DFT results

InAlN2 (space group P3m1)
functional: r²SCAN
cell volume per atom: 12.9 Å³/atom

WMo3N2 (space group Imm2, no. 44), biaxial ε∥ = -1.5%, (001) plane
functional: PBEsol
cell volume per atom: 11.8 Å³/atom

Na2Te (space group P63/mmc, no. 194)
functional: r2SCAN+rVV10
cell volume per atom: 26.9 Å³/atom
experimental value: Na2Te (Fm-3m): volume = 32.42 Å³/atom (diffraction)

Li2PdIn (space group F-43m)
functional: optB88-vdW
cell volume per atom: 16.3 Å³/atom

B1 ZnO, biaxial ε∥ = +2%, (111) plane
functional: SevenNet-l3i5 (machine-learned potential)
cell volume per atom: 10.4 Å³/atom
experimental value: unstrained ZnO (P63mc): volume = 11.80 Å³/atom (diffraction)

Ru2Co3Ag5 (space group P-6m2, no. 187)
functional: PBE
cell volume per atom: 14.9 Å³/atom

TiSiC2 (space group P3m1, no. 156), P3m1 ordering, 25% unlike pairs
functional: PET-OMAD-S (machine-learned potential)
cell volume per atom: 11.6 Å³/atom

Y2Ga2AlInN6 (space group P1, no. 1), P1 ordering, 43% unlike pairs
functional: PBE
cell volume per atom: 14.1 Å³/atom

Cd2Zn3Se4Te (space group Imm2)
functional: PET-OMAD-S+D3(BJ) (machine-learned potential)
cell volume per atom: 24.8 Å³/atom

InGaN2 (space group P3m1)
functional: GFN1-xTB (tight binding)
cell volume per atom: 15.0 Å³/atom

Ba2Pd4PAs3 (space group P4mm), +1% biaxial strain in the (110) plane
functional: PET-OMat-S (machine-learned potential)
cell volume per atom: 22.6 Å³/atom

Zr3NbTi4Si8 (space group Pmm2, no. 25), biaxial ε∥ = +2.4%, (010) plane
functional: PBE
cell volume per atom: 16.4 Å³/atom

BaHfS3 (space group P3m1, no. 156)
functional: PBEsol
cell volume per atom: 24.4 Å³/atom

CrGaF5 (space group Immm, no. 71), biaxial ε∥ = +1.5%, (010) plane
functional: SevenNet-0 (machine-learned potential)
cell volume per atom: 13.8 Å³/atom

GaSnB2 (space group R-3m, no. 166), under 7.5 GPa
functional: r2SCAN+D3(BJ)-ATM
cell volume per atom: 12.6 Å³/atom

L12 FeNi3 (space group Pm-3m), +1% uniaxial strain along [001]
functional: optB88-vdW
cell volume per atom: 11.1 Å³/atom
experimental value: unstrained FeNi3 (Pm-3m): volume = 11.14 Å³/atom (diffraction)

Sr2HfZrO6 (space group P4/mcc, no. 124)
functional: MACE-MPA-0 (machine-learned potential)
cell volume per atom: 14.2 Å³/atom

hcp Ag (space group P63/mmc, no. 194), biaxial ε∥ = -1.2%, (10-10) plane
functional: SCC-DFTB (tight binding)
cell volume per atom: 19.2 Å³/atom
experimental value: unstrained Ag (P63/mmc): volume = 17.81 Å³/atom (diffraction)

MgZn5O6 (space group P3m1)
functional: PET-OMat-S (machine-learned potential)
cell volume per atom: 12.4 Å³/atom

HfZr3C2N2 (space group Cm, no. 8), biaxial ε∥ = -1.5%, (001) plane
functional: PET-OMAD-S (machine-learned potential)
cell volume per atom: 11.9 Å³/atom

TaNbTe5 (space group Pm)
functional: PBE
cell volume per atom: 36.2 Å³/atom

BaH2 (space group P63/mmc)
functional: r²SCAN
cell volume per atom: 17.0 Å³/atom
experimental value: BaH2 (Pnma): volume = 18.54 Å³/atom (diffraction)

InHF2 (space group P4/mmm)
functional: SevenNet-l3i5 (machine-learned potential)
cell volume per atom: 17.9 Å³/atom

ZnHgTe2 (space group P3m1, no. 156)
functional: vdW-DF-cx
cell volume per atom: 31.5 Å³/atom